{"formula": "In5GaN4As2", "sg": "P31m", "xc": "DFT-PBEsol", "energy of formation [eV per atom]": 0.1}
{"formula": "Sc2LuAlO6", "sg": "R3, no. 146", "xc": "DFT-PBE", "mean electron mass [electron masses]": 2.03}
{"formula": "hcp Mg", "sg": "P63/mmc, no. 194", "xc": "DFT-PBE", "density [g/cm³]": 1.766, "mean distance to the nearest neighbour [Å]": 3.162, "lattice constant a [Å]": 3.209, "lattice constant c [Å]": 5.124, "mean distance from the Mg site to its 12 nearest neighbours [Å]": 3.185, "measured": "density = 1.741 g/cm³ (printed as specific gravity), a = 3.209 Å (hcp, polycrystal, minor phase in as-cast Mg-Ni-Cu(-Y) alloy, XRD Rietveld refinement)"}
{"formula": "ordered In0.375Ga0.5Al0.125Se", "sg": "P3m1, no. 156", "case": "ε_[1-100] = +1%, uniaxial", "xc": "HSE06@PBE", "calculated band gap [eV]": 1.2}
{"formula": "In2GaAsSb2", "sg": "Imm2, no. 44", "case": "in the In2GaPSb2 lattice", "xc": "DFT-PBE", "mean distance to the nearest neighbour [Å]": 2.621, "mean distance from the As site to its 4 nearest neighbours [Å]": 2.604}
{"formula": "HfZrO4", "sg": "Pmmn", "case": "+1% uniaxial strain along [100]", "xc": "HSE06@PBE", "calculated band gap [eV]": 6.2}
{"formula": "Si3GeN4SeO", "sg": "P1, no. 1", "xc": "PBE+D3(BJ)", "remark": "doubtful", "hole mass (harmonic mean over directions) [m_e]": 2.966}
{"formula": "ordered InGa0.5Al0.5O3", "sg": "P-6m2, no. 187", "xc": "DFT (LDA)", "remark": "without LO-TO splitting", "top optical phonon [cm⁻¹]": 739}
{"formula": "InN", "sg": "P63/mmc, no. 194", "xc": "GFN1-xTB (tight binding)", "volume [Å³ per atom]": 15, "measured": "InN (P63mc): volume = 15.39 Å³/atom (diffraction)"}
{"formula": "TlI", "case": "sheet, both in-plane lattice constants changed by +1%", "xc": "DFT (LDA)", "ionization potential [eV]": 5.3}
{"formula": "MoMnZnAl9", "sg": "P-6m2, no. 187", "xc": "DFT-PBE", "net moment [μB per atom]": 0.1}
{"formula": "SnCuO2", "sg": "P4mm, no. 99", "xc": "r²SCAN+D3(BJ)", "mean Fermi velocity [10⁵ m/s]": 4.621}